With PBEsol, we obtain for rock-salt GaTe [Fm-3m] an atomic volume of 24 A^3/atom. Experiment gives GaTe (C2/m) a volume of 29.94 Å³/atom (diffraction).
Calculations on V4C2AsSe [P-6m2] with HSE06 yield an atomic volume of 12 A^3/atom.
Calculations on the titanium hafnium vanadium oxide TiHf<sub>2</sub>VO<sub>8</sub> [C222] (-1% biaxial strain in the (100) plane) with PBEsol yield an atomic volume of 12 A^3/atom.
With HSE06, we obtain for the gold manganese telluride Au<sub>4</sub>MnTe<sub>4</sub> [I-42m] an atomic volume of 28 A^3/atom.
Calculations on Zr3TiO8 [I-42m] with HSE06 yield an atomic volume of 11 A^3/atom.
Calculations on F<sub>2</sub>InMoO [P4/mmm] with SevenNet-l3i5 (machine-learned potential) yield an atomic volume of 16 A^3/atom.
Calculations on the vanadium tantalum germanide VTaGe [I4/mmm] with r2SCAN yield an atomic volume of 16 A^3/atom.
Calculations on UCuP2 [I4/mmm] (+4.5% biaxial strain in the (001) plane) with PET-OMat-S (machine-learned potential) yield an atomic volume of 17 A^3/atom.
With PBEsol, we obtain for the niobium molybdenum oxide NbMo<sub>2</sub>O<sub>6</sub> [P4<sub>2</sub>/mnm] (+3% biaxial strain in the (100) plane) an atomic volume of 11 A^3/atom.
Calculations on MgGa2GeN4 [Pmm2] with PBEsol (remark: doubtful: it relaxed to a cell whose proportions differ from the given one's by over 8%) yield an atomic volume of 12 A^3/atom.
With PBEsol, we obtain for Cr2NbVO8 [Pmmm] an atomic volume of 10 A^3/atom.
With PBEsol, we obtain for V4Mo3Ru [P4/mmm] an atomic volume of 14 A^3/atom.
With r2SCAN, we obtain for intermetallic MoPd<sub>3</sub> [P6<sub>3</sub>/mmc] an atomic volume of 15 A^3/atom.
Calculations on BiSbSe<sub>2</sub>Te [P3m1] with r2SCAN+D3(BJ) yield an atomic volume of 30 A^3/atom.
Calculations on BaGa2Te4 [Cccm] with PET-OMat-S (machine-learned potential) yield an atomic volume of 37 A^3/atom.
Calculations on ordered Cd<sub>0.6</sub>Mg<sub>0.4</sub>Se<sub>0.6</sub>Te<sub>0.4</sub> [R3m] (at 4 GPa) with r2SCAN yield an atomic volume of 23 A^3/atom.
Calculations on CdGeO<sub>3</sub> [R-3c] (at 10 GPa) with PET-OMAD-S (machine-learned potential) yield an atomic volume of 10 A^3/atom. Measurements on CdGeO3 (C2/c) at ambient pressure find a volume of 13.41 Å³/atom (diffraction).
Calculations on ordered Hg<sub>0.25</sub>Mg<sub>0.75</sub>S<sub>0.875</sub>Se<sub>0.125</sub> [P3m1] with PBEsol yield an atomic volume of 24 A^3/atom.
With PBEsol, we obtain for Mg2AgGaTe3Se [Cc] an atomic volume of 30 A^3/atom.
Calculations on Ruddlesden-Popper Ba<sub>2</sub>O<sub>4</sub>Sn [I4/mmm] (+1% uniaxial strain along [110]) with PET-OMAD-S (machine-learned potential) yield an atomic volume of 16 A^3/atom. In the lab, unstrained Ba2O4Sn (I4/mmm) shows a volume of 16.17 Å³/atom (diffraction).
Calculations on BaAuO2 [Cmmm] with GAM yield an atomic volume of 19 A^3/atom.
With HSE06, we obtain for intermetallic Pt<sub>7</sub>Pd<sub>2</sub> [P-62m] an atomic volume of 15 A^3/atom.
With PBEsol, we obtain for the silver nickel fluoride Ag<sub>3</sub>Ni<sub>2</sub>F<sub>7</sub> [I4/mmm] (at 16 GPa) an atomic volume of 11 A^3/atom.
Calculations on Ag<sub>5</sub>F<sub>2</sub>O<sub>4</sub>P [Amm2] (-3% uniaxial strain along [100]) with PBEsol yield an atomic volume of 14 A^3/atom.
With MACE-MPA-0 (machine-learned potential), we obtain for TaGeNi12Ga2 [I4/mmm] an atomic volume of 12 A^3/atom.
Calculations on the molybdenum iron boride MoFe<sub>2</sub>B<sub>4</sub> [Immm] with PBEsol yield an atomic volume of 8 A^3/atom. In the lab, MoFe2B4 (Immm) shows a volume of 8.47 Å³/atom (diffraction).
With MACE-MPA-0 (machine-learned potential), we obtain for ordered NaTa<sub>0.5</sub>Nb<sub>0.5</sub>O<sub>3</sub> [R3] an atomic volume of 12 A^3/atom.
With r2SCAN+D3(BJ), we obtain for ordered Ti<sub>0.25</sub>Zr<sub>0.75</sub>SSe [P3m1] (at 1 GPa) an atomic volume of 23 A^3/atom.
Calculations on CoPt7 [I4/mmm] with SevenNet-0 (machine-learned potential) yield an atomic volume of 15 A^3/atom.
With OFR2, we obtain for La2OsIrSi4 [Amm2, #38] an atomic volume of 19 A^3/atom.
Calculations on the tungsten iron boride WFeB<sub>2</sub> [Pnma] (-1% uniaxial strain along [001]) with r2SCAN yield an atomic volume of 9 A^3/atom.
Calculations on Li2SrPH [Cmcm] with r2SCAN yield an atomic volume of 16 A^3/atom.